Calculated properties

As measured, unstrained Fe0.5Ni0.5 (alloy, Fm-3m) has a saturation moment per atom of 1.69 μB (experimental value quoted from Swartzendruber et al.). r2SCAN predicts that tetrataenite (NiFe) (-3% strain along the [110] axis, no transverse cell relaxation) has a net magnetization of 1.73 μB/atom.
LDA predicts that HfO (hafnium(II) oxide) in Fm-3m (remark: without LO-TO splitting) has a highest optical phonon frequency at Γ of 389 cm⁻¹.
optB88-vdW predicts that a two-dimensional crystal of Al2Te3 (dialuminum tritelluride) has a vacuum work function of 5.54 eV.
PBE gives Cd2STe in P-4m2 ((110) plane strained biaxially by +1.5%, remaining dimensions unchanged) a calculated energy band gap of 0.37 eV.
PBEsol predicts that rutile iridium(IV) oxide (under 8 GPa) has a bulk resistivity × MFP, c direction of 15.07 10⁻¹⁶ Ω m².
HSE06@PBE gives ZnCd2S3 in C2 ((001) plane strained biaxially by +2%, remaining dimensions unchanged) a calculated energy band gap of 2.20 eV.
PBEsol predicts that VInSr2O6 in Fm-3m has a volume of 12.6 Å³ per atom.
PBEsol predicts that In2Pb in Fm-3m has a mean carrier speed at the Fermi energy of 7.617 10⁵ m/s, an elastic constant C11 of 36.97 GPa, an elastic constant C12 of 36.90 GPa, an elastic constant C44 of 1.72 GPa, a direction-averaged Drude plasma frequency of 4.766 eV and an orientation-averaged ρλ product of 21.77 10⁻¹⁶ Ω m².
In the lab, CsI (Pm-3m) shows a volume of 47.62 Å³/atom (diffraction). PBEsol gives CsCl-type CsI in Pm-3m a volume of 45.7 Å³ per atom.
LDA predicts that Na3OCl in Pm-3m (+1% biaxial strain in the (001) plane) has an energy difference ΔE with respect to the unstrained lattice of 0.970 meV per atom and a direction-averaged in-plane stress σ_ip (positive for tension) of 0.961 GPa.
PBE predicts that CoPdGeSi in Pmm2 has a volume of 13.7 Å³ per atom.
In the lab, Na0.5Bi0.5TiO3 (alloy, R3c) at ambient pressure shows an optical gap of 3.03 eV (ceramic, direct-gap Tauc plot, UV-visible Tauc plot). HSEsol predicts that NaBiTi2O6 (BNT) in R3 (under 4 GPa) has a calculated energy band gap of 3.77 eV.
r2SCAN predicts that Al4Zn3Mg3N8 in C2 (under uniaxial strain of -1.5% in the [010] direction) has a first-shell Mg bond distance (max.) of 2.378 Å and an average Poisson strain of 0.649 %.
PBE gives TiSi2 (titanium disilicide) in Fm-3m a net magnetization of 0.02 μB/atom.
Stillinger-Weber (force field) gives ZnCdS2 in P-4m2 (under uniaxial strain of -3% in the [100] direction) an energy difference ΔE with respect to the unstrained lattice of 6.620 meV per atom and a uniaxial stress (tension positive) of -2.986 GPa.
Experimentally, FeF3 (R-3c) has an ordered moment of 4.45 μB (rhombohedral, for Fe, neutron diffraction). PBE predicts that rhombohedral FeF3 in R-3c has a maximum site-projected spin moment of 3.817 Bohr magnetons.
In experiments on BaPbO3 (C2/m), the volume is 15.47 Å³/atom (diffraction). PBEsol predicts that cubic perovskite barium lead oxide has a volume of 15.9 Å³ per atom.
PBEsol gives Zr3HfO8 in Amm2 (+3% (010) biaxial strain) a length of lattice vector a of 3.686 Å, a length of lattice vector b of 6.995 Å, a unit-cell edge length c of 10.64 Å, a calculated density of 7.023 g cm⁻³, a mean NN distance of 2.056 Å and a shortest center-to-vertex distance in the Zr coordination polyhedron of 2.040 Å.
LDA gives Sn3SSe2 in Cmmm ([100]–[001] shear strain: +3.6%) an energy difference ΔE with respect to the unstrained lattice of 2.122 meV per atom and a tangential stress of 0.758 GPa.
LDA gives LiSbO2 in Pmma (+3% biaxial strain in the (001) plane, other dimensions held) (remark: doubtful: it relaxed to a cell whose proportions differ from the given one's by over 8%) a calculated energy band gap of 1.02 eV.
vdW-DF-C09 predicts that RuZrVN3 in P-6 has an electronic density of states near the Fermi level (within about 0.2 eV) of 0.567 states/eV per atom.
HSE06@PBE predicts that Ge5SiN8 in I-4 (-3% biaxial strain in the (001) plane) has a calculated energy band gap of 3.73 eV.
HSE06@PBE predicts that a two-dimensional crystal of Al4TeSeS2 has a calculated energy band gap of 2.12 eV.
LAK predicts that TiSc2SrO6 in R32 (remark: doubtful) has a m_h* (harmonic average over directions) of 1.769 mₑ.
HSE06@PBE gives Zr2PbSrO6 in Pmm2 a calculated energy band gap of 4.83 eV.
MACE-MPA-0 (machine-learned potential) gives CsCl-type ZrCu (under uniaxial strain of -1.6% in the [110] direction) a volume of 17.4 Å³ per atom.
rev-vdW-DF2 gives Mn5Si3 in P63/mcm an electronic density of states near the Fermi level (within about 0.4 eV) of 1.127 states/eV per atom.
PBEsol predicts that BAl3Sb4 in Pmm2 has an electronic density of states near the Fermi level (within about 0.2 eV) of 0.327 states/eV per atom.
revPBE gives Hg3STe2 in P-3m1 an electronic density of states near the Fermi level (within about 0.2 eV) of 0.471 states/eV per atom.
CHGNet 0.3.0 (machine-learned potential) gives Al2NP in R3m ((0001) plane strained biaxially by +1.5%, remaining dimensions unchanged) (remark: doubtful: it relaxed to a cell whose proportions differ from the given one's by over 8%; without LO-TO splitting) a highest optical phonon frequency at Γ of 449 cm⁻¹.
PBEsol predicts that IrCoAl2 in P4/mmm has a volume of 12.4 Å³ per atom.
PET-OMat-S (machine-learned potential) gives NiPd2PtSi2 in P-4m2 (-1.5% (100) biaxial strain) an energy difference ΔE with respect to the unstrained lattice of 4.669 meV per atom and a direction-averaged in-plane stress σ_ip (positive for tension) of -3.430 GPa.